Calculations on orthorhombic TaNb₂Co₆Ga₃ (space group #71) with HSE03 yield a DOS within ~0.4 eV of EF of 0.307 states/eV per atom, a degree of spin polarisation around EF of -8.69 % and a maximum spin magnetic moment on a single atom of 1.403 μB. With DFT-r2SCAN, we obtain for cubic MnGa₄ (space group #229) ((001) plane strained biaxially by +2%, remaining dimensions unchanged) a DOS within ~0.4 eV of EF of 0.258 states/eV per atom, a highest Gamma-point phonon wavenumber of the calculated cell of 317.8 1/cm, a maximum spin magnetic moment on a single atom of 2.175 μB, a total energy per atom referenced to zero strain of 8.558 meV atom⁻¹ and a half-trace of the in-plane stress tensor (compression negative) of 3.755 GPa. Experimentally, MnGa4 (Im-3m) has an ordered moment of 0.8 μB (for Mn, at 1.5 K, by neutron powder diffraction, on a polycrystal). Calculations on orthorhombic ordered Ta₀.₇₅Nb₀.₂₅Ru (space group #44) with SCAN yield a DOS within ~0.4 eV of EF of 0.774 states/eV per atom. With DFT (LDA), we obtain for monoclinic In₂CuGa₃O₆ (space group #12) (biaxial ε∥ = -1.5%, (001) plane) a DOS within ~0.4 eV of EF of 0.219 states/eV per atom. With DFT-HSE06, we obtain for HfZrPt4Ni2 (space group I4/mmm) a DOS within ~0.4 eV of EF of 0.197 states/eV per atom, a Hill-averaged shear modulus GH of 112.6 GPa, an E_Hill of 290.0 GPa, a highest Gamma-point phonon wavenumber of the calculated cell of 211.8 1/cm, an E_mix (ref. HfPt₂Ni and ZrPt₂Ni, both P4/mmm) of 0.874 meV atom⁻¹ and a Poisson's ratio (Voigt–Reuss–Hill average) of 0.288. Calculations on tetragonal ZrTiCl₄F₂ (space group #139) with DFT (LDA) yield a DOS within ~0.4 eV of EF of 0.538 states/eV per atom, a degree of spin polarisation around EF of 53.98 % and a maximum spin magnetic moment on a single atom of 1.078 μB. With DFT (LDA), we obtain for tetragonal CdPbS₂ (space group #123) a DOS within ~0.4 eV of EF of 0.163 states/eV per atom and a highest Gamma-point phonon wavenumber of the calculated cell of 191.9 1/cm. Calculations on monoclinic Hf₃NbPd₈ (space group #12) (fixed NbV₃Pd₈ cell) with DFT-r2SCAN yield a DOS within ~0.4 eV of EF of 0.515 states/eV per atom.